Computed values

r²SCAN+rVV10 run on SnGe3Se2Te2 in R3m finished: lattice constant a = 4.119 Å, lattice constant c = 42.69 Å, density = 5.953 g/cm³, mean distance to the nearest neighbour = 2.779 Å
r²SCAN+D3(BJ) run on N2S3O2 in #15, external pressure of 2 GPa finished: lattice constant a = 15.91 Å, lattice constant b = 4.373 Å, lattice constant c = 6.132 Å, density = 2.453 g/cm³, mean distance to the nearest neighbour = 1.513 Å, shortest distance from S to its first shell of neighbours = 1.470 Å; vs experimental value: N2S3O2 (C2/c): a = 16.329, b = 4.518 Å (X-ray structure determination, on the paper's own axes)
DFT (r2SCAN) run on C54 TiSi2, biaxially strained by -0.8% in the (100) plane finished: lattice constant a = 4.793 Å, lattice constant b = 8.165 Å, lattice constant c = 8.450 Å, density = 4.179 g/cm³, mean distance to the nearest neighbour = 2.515 Å, shortest distance from Ti to its first shell of neighbours = 2.530 Å; vs experimental value: TiSi2 (Fddd): a = 4.8, b = 8.27, c = 8.55 Å (quoted from Rosenkranz and Frommeyer, on the paper's own axes); unstrained TiSi2 (orthorhombic, Fddd): density 4150 kg/m³
hybrid DFT (HSE06) run on PbCd4Se5 in Imm2 finished: lattice constant a = 4.381 Å, lattice constant b = 22.65 Å, lattice constant c = 6.236 Å, density = 5.644 g/cm³, mean distance to the nearest neighbour = 2.687 Å, shortest distance from Cd to its first shell of neighbours = 2.654 Å
DFT (r2SCAN) run on AlPS3Se in #1, biaxially strained by +0.8% in the (001) plane finished: lattice constant a = 5.685 Å, lattice constant b = 5.792 Å, lattice constant c = 5.908 Å, density = 2.686 g/cm³, mean distance to the nearest neighbour = 2.120 Å, shortest distance from Al to its first shell of neighbours = 2.276 Å
DFT (r2SCAN) run on ordered In0.75Ga0.25P in #6 finished: lattice constant a = 6.723 Å, lattice constant b = 4.080 Å, lattice constant c = 7.091 Å, density = 4.594 g/cm³, mean distance to the nearest neighbour = 2.462 Å, β of the conventional cell = 90.01 °
DFT (r2SCAN) run on GeC in #166, biaxially strained by +3% in the (10-10) plane finished: lattice constant a = 3.236 Å, lattice constant c = 16.89 Å, density = 5.409 g/cm³, mean distance to the nearest neighbour = 1.800 Å, shortest distance from Ge to its first shell of neighbours = 2.006 Å, longest distance from Ge to its first shell of neighbours = 2.036 Å
DFT (r2SCAN) run on ZrPtGe in #216 finished: lattice constant a = 6.170 Å, density = 10.15 g/cm³, mean distance to the nearest neighbour = 2.672 Å, shortest distance from Pt to its first shell of neighbours = 2.672 Å, longest distance from Pt to its first shell of neighbours = 2.672 Å
DFT (r2SCAN) run on CaGeIn4S8 in #160 finished: lattice constant a = 7.876 Å, lattice constant c = 18.90 Å, density = 4.064 g/cm³, mean distance to the nearest neighbour = 2.553 Å
DFT (r2SCAN) run on CsCu2BiCl6 in #148, -3% uniaxial deformation along [0001] finished: lattice constant a = 6.960 Å, lattice constant c = 23.66 Å, density = 3.421 g/cm³, mean distance to the nearest neighbour = 2.396 Å, shortest distance from Cu to its first shell of neighbours = 2.220 Å, longest distance from Cu to its first shell of neighbours = 2.220 Å
DFT (r2SCAN) run on Y2ZrP3 in #69 finished: lattice constant a = 5.540 Å, lattice constant b = 5.541 Å, lattice constant c = 16.57 Å, density = 4.725 g/cm³, mean distance to the nearest neighbour = 2.719 Å, mean distance from Y to its 6 nearest neighbours = 2.783 Å
DFT (r2SCAN) run on Rh5Cu in P4/mmm, at 4 GPa finished: lattice constant a = 2.677 Å, lattice constant c = 11.05 Å, density = 12.12 g/cm³, mean distance to the nearest neighbour = 2.627 Å, shortest distance from Cu to its first shell of neighbours = 2.597 Å, longest distance from Cu to its first shell of neighbours = 2.677 Å
r²SCAN+D3(BJ) run on As4S5 in #11, external pressure of 2 GPa finished: lattice constant a = 6.931 Å, lattice constant b = 7.777 Å, lattice constant c = 7.787 Å, density = 3.709 g/cm³, mean distance to the nearest neighbour = 2.248 Å, shortest distance from As to its first shell of neighbours = 2.240 Å; vs experimental value: As4S5 (P21/m): a = 7.973, b = 8.096, c = 7.148 Å (single crystal, single-crystal X-ray diffraction, on the paper's own axes); As4S5 (uzonite, P21/m) at ambient pressure: density 3.41 g/cm³ (from X-ray cell)
DFT (r2SCAN) run on VPt5 in P4/mmm finished: lattice constant a = 2.735 Å, lattice constant c = 11.93 Å, density = 19.10 g/cm³, mean distance to the nearest neighbour = 2.693 Å
DFT (r2SCAN) run on Al2WO6 in P-31m, -3.6% biaxial strain in the (0001) plane finished: lattice constant a = 4.584 Å, lattice constant c = 4.394 Å, density = 6.932 g/cm³, mean distance to the nearest neighbour = 1.862 Å, shortest distance from Al to its first shell of neighbours = 1.857 Å, longest distance from Al to its first shell of neighbours = 1.857 Å
DFT (PBEsol) run on In2Sn in #12 finished: lattice constant a = 10.35 Å, lattice constant b = 4.614 Å, lattice constant c = 6.765 Å, density = 7.434 g/cm³, mean distance to the nearest neighbour = 3.256 Å, β of the conventional cell = 105.6 °